{"formula": "YGa2", "sg": "P6/mmm", "case": "+3.6% biaxial strain in the (0001) plane", "expt.": "unstrained YGa2 (P6/mmm): volume = 21.10 Å³/atom (diffraction)", "xc": "PET-OMAD-S (machine-learned potential)", "volume [Å³/atom]": 20.2}
{"formula": "body-centered cubic elemental sodium", "expt.": "volume = 39.49 Å³/atom (293 K, diffraction)", "xc": "EAM (force field)", "volume [Å³/atom]": 39.5}
{"formula": "tetragonal HgH2 (mercuric hydride)", "sg": "P4_2/mnm", "xc": "LDA", "volume [Å³/atom]": 13.4}
{"formula": "cubic diamond (carbon)", "expt.": "volume = 5.67 Å³/atom (diffraction)", "xc": "r2SCAN", "volume [Å³/atom]": 5.7}